First-principles data

According to r2SCAN+SOC, a MoIr₃Al₂(110) slab (space group P4/mmm) (12.2 Å thick layer) has an electronic density of states near the Fermi level (within about 0.2 eV) of 0.478 states/eV per atom.
According to r2SCAN, a neutral Mo-on-Si antisite defect (Mo_Si) in MoRu₂Si (space group P4/mmm) (supercell of 32 atoms) has a mean radial displacement of the defect's first coordination shell (positive outward) of 0.054 angstrom and a maximum host-atom displacement of 0.057 angstrom.
At the PBEsol level, a substitutional Te impurity at the S site (Te_S) (site 2 of 8) in Ag₂CdZn₃Ga₂S₈ (space group P1) (on 1 of 16 sublattice sites) shows a substitution energy E_sub of 1.01 eV.
According to r2SCAN, the (010) surface of K2Cd3SnP4 (space group Cm) (4.3 Å film) has a specific surface energy of 0.50 J m⁻².
Experimentally, Sr2SiO4 (P21/c) has a = 5.661, b = 7.081 Å (298 K, synchrotron powder X-ray diffraction, on the paper's own axes). According to r2SCAN, monoclinic distrontium silicate has a cell parameter a of 5.681 angstrom, a unit cell dimension b of 7.101 angstrom, a lattice parameter c of 11.02 angstrom and a β (conventional cell) of 117.8 °.
According to TASK, a substitutional Co impurity at the Cd site (Co_Cd) in chalcopyrite cadmium tin diphosphide (on 1 of 8 sublattice sites) has a total spin magnetic moment of the cell of 3 Bohr magnetons and a maximum site-projected spin moment of 2.399 Bohr magnetons.
At the r2SCAN level, a neutral Ti-on-V antisite in Ti2VB2 (space group P4/mbm) (30-atom cell) shows an electronic density of states near the Fermi level (within about 0.4 eV) of 0.854 states/eV per atom.
At the r2SCAN level, In₂Bi₃Sb (space group P-6m2) shows an electronic density of states near the Fermi level (within about 0.4 eV) of 0.522 states/eV per atom.
At the r2SCAN+SOC level, Mg substituting for Al (next to 3 C) in Al8C3N4 (space group R-3m) (1 in 24) shows an electronic density of states near the Fermi level (within about 0.4 eV) of 0.124 states/eV per atom.
At the r2SCAN level, a neutral vacant Sr site (Va_Sr) (site 1 of 2) in Sr₂LaInTe₄ (space group P2/m) (supercell of 32 atoms) shows a mean radial displacement of the defect's first coordination shell (positive outward) of 0.152 angstrom and a maximum host-atom displacement of 0.233 angstrom.
According to r2SCAN+rVV10, a neutral vacant F site (Va_F) in Sr₂FeO₃F (space group I4mm) (relative to the pure elements, supercell of 28 atoms) (remark: doubtful: it includes the strain energy of another functional's geometry) has a defect formation energy of 6.34 eV.
According to HSE03+SOC, Cs₂CaCd₂Te₄ (space group P-1) has a calculated widest DOS gap near the Fermi level EF of 1.937 eV and a calculated E_LUMO − E_HOMO of 1.937 eV.